First-principles data

CrV₂O₄ (I4₁/amd, tetragonal) by DFT (r2SCAN) => ρ_calc 4.96 g cm⁻³, formation energy ΔEcp relative to the most competing phases 99 meV atom⁻¹, atomisation energy per atom 5.83 eV per atom, density of states at the Fermi level 0.38 per eV per atom
Fe₃RuV₂O₁₂ (Cc, monoclinic) by a test of r²SCAN+U's magnetic order (no splitting calculated) => mean altermagnetic spin-splitting energy calculated with the HSE06 hybrid functional 0.000 eV
matlockite-type barium fluoroiodide by r²SCAN+rVV10 => ρ_calc 5.50 g cm⁻³, formation energy ΔEcp relative to the most competing phases -72 meV atom⁻¹, atomisation energy per atom 4.76 eV per atom; vs experiment: BaIF (P4/nmm): density 5.45 g/cm³ (Eu-doped)
KCeAuS₃ (Cmcm, orthorhombic) by r²SCAN+rVV10 => heat of formation -1.46 eV per atom
BaLuAuSe₃ (Cmcm, orthorhombic) by r²SCAN+rVV10 => mean atomic volume 25.8 Å³/atom
Be₄OF₆ (P6mm, hexagonal) by r²SCAN+rVV10 => calculated band gap 9.06 eV
TlTaO₃ (Pm3̄m, cubic) by r²SCANh => net magnetization 0.00 Bohr magnetons per atom
CsLi₃Hg₂S₄ (Cmme, orthorhombic) by r²SCAN+rVV10 => mean atomic volume 22.8 Å³/atom
Fe2Se3 (Pmmn) by DFT (r2SCAN) => heat of formation -0.34 eV per atom
RbCuF₄ (I4/mcm, tetragonal) by hybrid DFT (HSE06) => heat of formation -2.02 eV per atom
La₁₂Ni₅Sn₂ (Imm2, orthorhombic) by DFT (r2SCAN) => ρ_calc 6.55 g cm⁻³, formation energy ΔEcp relative to the most competing phases 49 meV atom⁻¹, atomisation energy per atom 4.40 eV per atom, density of states at the Fermi level 0.93 per eV per atom
Ba4ZrRu3O12 (R-3m) by DFT (r2SCAN) => largest atomic magnetic moment 0.89 μ_B, saturation magnetization 0.00 T, energy gain of the FM state over the most stable alternative spin configuration -1 meV per magnetic atom
CsBaPaZrO₆ (F4̄3m, cubic) by hybrid DFT (HSE06) => calculated band gap 5.10 eV
thallous fluoride (P4/nmm, tetragonal) by r²SCAN+rVV10 => bulk modulus B 25 GPa; vs experiment: TlF (Pbcm): bulk modulus 19.1 GPa
TlSbSe₂ (P2₁/m, monoclinic) by hybrid DFT (HSE06) => calculated band gap 0.98 eV; vs experiment: TlSbSe2 (monoclinic, P21): band gap 0.82 eV (single crystal)
Au₄In₃Sn (Pmm2, orthorhombic) by DFT (r2SCAN) => heat of formation -0.23 eV per atom
C1b MnAuSn by DFT (r2SCAN) => largest atomic magnetic moment 4.25 μ_B, saturation magnetization 0.77 T, absolute value of the spin polarization at EF 25 %, energy gain of the FM state over the most stable alternative spin configuration 114 meV per magnetic atom; vs experiment: ordered moment 3.8 μB (for Mn), saturation moment per atom 1.267 μB (saturation magnetisation)
LaNiIn₂ (Cmcm, orthorhombic) by DFT (r2SCAN) => net magnetization 0.00 Bohr magnetons per atom
NaCu₂AlP₂ (Ibam, orthorhombic) by vdW-DF3-opt2 => mean atomic volume 19.5 Å³/atom
Rb2PtC4 (P-3m1) by r²SCAN+rVV10 => mean atomic volume 26.8 Å³/atom
Ir₂SnB₂ (Fddd, orthorhombic) by DFT-PBE => ρ_calc 11.63 g cm⁻³, atomisation energy per atom 6.14 eV per atom, density of states at the Fermi level 0.34 per eV per atom
Ni₃Zn (Pm3̄m, cubic) by DFT-PBE => heat of formation -0.11 eV per atom
Fe5CoB2 (C2/m) by DFT (r2SCAN) => net magnetization 1.81 Bohr magnetons per atom
Ca₂CuZn₂P₃ (P6₃/mmc, hexagonal) by DFT-PBE => ρ_calc 4.00 g cm⁻³, formation energy ΔEcp relative to the most competing phases -1 meV atom⁻¹, atomisation energy per atom 3.28 eV per atom
Cu2S (C2/c) by hybrid DFT (HSE06) => calculated smallest direct band-gap energy Eg,dir 1.55 eV; vs experiment: Cu2S (monoclinic low chalcocite, P21/c): smallest direct gap 1.28 eV (nanostructure, film, UV-visible reflectance)
UPS (P4/nmm, tetragonal) by DFT (r2SCAN) => heat of formation -1.48 eV per atom
RbScCr₂O₈ (P3̄m1, trigonal) by DFT (r2SCAN) => net magnetization 0.00 Bohr magnetons per atom
U₃HfSb₅ (P6₃/mcm, hexagonal) by r²SCAN+rVV10 => ρ_calc 10.71 g cm⁻³, atomisation energy per atom 4.98 eV per atom, density of states at the Fermi level 0.61 per eV per atom
Ge3N4 (P3m1) by DFT (r2SCAN) => net magnetization 0.00 Bohr magnetons per atom
sodium bisulfide (R3m, rhombohedral) by evGW0 => calculated band gap 6.12 eV
LuCoIn₅ (P4/mmm, tetragonal) by DFT (r2SCAN) => heat of formation -0.24 eV per atom
Mg₂FeSb₂ (I4̄2d, tetragonal) by DFT (r2SCAN) => net magnetization 0.00 Bohr magnetons per atom